We ran PBEsol on CuZr3N [Pmmm] and found that its E_form is -0.7 eV/atom.

When In3Ga2AlAs6 [P-4m2] is calculated with LDA, the V/N is 25 Å³ per atom.

We ran r2SCAN on VRuGe [P-6m2] and found that its in-plane ρ_0 × λ (⊥ c) is 12.07 10⁻¹⁶ Ω m² and its (ρλ)_c is 5.892 10⁻¹⁶ Ω m².

We ran PBEsol on Lu3Y2GaN6 [P-6m2] (remark: doubtful) and found that its static dielectric constant κ is 56.

We ran PET-OMat-S (machine-learned potential) on La6As2Se3S [C2] and found that its E_form is -1.9 eV/atom.

When InWN3 [P21/m] is calculated with PBEsol, the E_form is -0.1 eV/atom.

When TaNbCu3Al3 [P4mm] (biaxial ε_∥ = -1.5%, (001) plane) is calculated with r2SCAN, the relative change in the (001) interplanar spacing is 1.685 %.

When Ni2ZrTiO6 [R3] is calculated with mTASK, the maximum local spin moment is 1.744 μ_B.

When TaVCu6Zn4 [I4/mmm] is calculated with MACE-MPA-0 (machine-learned potential) (remark: without LO-TO splitting), the highest-frequency Γ mode without LO–TO splitting is 209 cm-1.

When InGaB2N4 [I-42m] is calculated with PBEsol on HSE06 bands + spin-orbit coupling, the hole drift mobility μ_p (⊥ c, T = 300 K) is 90.34 cm²/(V s), the out-of-plane (c-axis) hole mobility at 300 K is 87.70 cm²/(V s), the 300 K mobility of holes in the loading direction is 87.70 cm²/(V s) and the average hole mobility perpendicular to the stress at 300 K is 90.34 cm²/(V s).

We ran PBEsol on orthorhombic palladium monosilicide and found that its DOS within ~0.2 eV of E_F is 0.276 states/eV per atom.

When LuMgNO [P4/mmm] is calculated with r2SCAN50, the calculated VBM–CBM gap is 5.0 eV.

We ran r2SCAN on Ti4PtLi [P4/mmm] (biaxial ε_∥ = -1.6%, (110) plane) and found that its DOS within ~0.2 eV of E_F is 0.530 states/eV per atom, its strain energy per atom is 3.740 meV per atom and its mean in-plane stress σ_∥ (positive = tensile) is -2.340 GPa.

When K2SnCl2I4 [C2/m] is calculated with HLE16 (remark: doubtful), the mean high-frequency relative permittivity is 3.089 and the long-wavelength refractive index n_∞ averaged over polarisation directions is 1.758.

We ran PBEsol+DMFT on L12 CrPd3 ([001] axis strained by -1.5%, remaining dimensions unchanged) and found that its largest long-lived d-shell local moment in the paramagnetic state is 4.239 μ_B and its max. d-shell μ_inst is 4.343 μ_B.

We ran optB88-vdW on MoTeS4 [P2/m] (biaxial ε_∥ = +3%, (100) plane) and found that its calculated VBM–CBM gap is 0.0 eV.

We ran LDA on TiCu3 [P4/mmm] and found that its DOS within ~0.2 eV of E_F is 0.735 states/eV per atom and its Fermi-surface average of v_F is 4.085 10⁵ m/s.

When In5GaAs2Sb4 [C2] (+4.5% biaxial strain in the (001) plane) is calculated with r2SCAN+rVV10, the calculated VBM–CBM gap is 0.0 eV.

We ran r2SCAN on Ba2Mg3Ga [R-3m] and found that its DOS within ~0.2 eV of E_F is 0.808 states/eV per atom, its orientationally averaged unscreened plasma frequency is 3.382 eV, its bare in-plane plasma frequency ω_p,ab is 3.249 eV, its ħω_p,c is 3.635 eV, its direction-averaged ρλ is 18.79 10⁻¹⁶ Ω m² and its in-plane ρ_0 × λ (⊥ c) is 20.49 10⁻¹⁶ Ω m².

We ran r2SCAN on CdHgBi2As2 [Pm] (remark: doubtful: this method may have relaxed the cell to another structure than the given one) and found that its DOS within ~0.2 eV of E_F is 0.276 states/eV per atom.

We ran HSE06 on MgHf3C4 [Pm-3m] and found that its calculated VBM–CBM gap is 0.0 eV.

When SiO2 [C2] is calculated with SevenNet-0+D3(BJ) (machine-learned potential) (remark: without LO-TO splitting), the highest-frequency Γ mode without LO–TO splitting is 1169 cm-1. Experimentally, SiO2 (P42/mnm) has a highest zone-centre phonon of 966.2 cm⁻¹ (Raman).

We ran r2SCAN on IrPdSi2 [Pmn2_1] and found that its electron-phonon resistivity at 300 K is 48 uOhm cm.

We ran LDA on Au3In [Pmmn] (+1.5% biaxial strain in the (001) plane) and found that its DOS within ~0.2 eV of E_F is 0.331 states/eV per atom.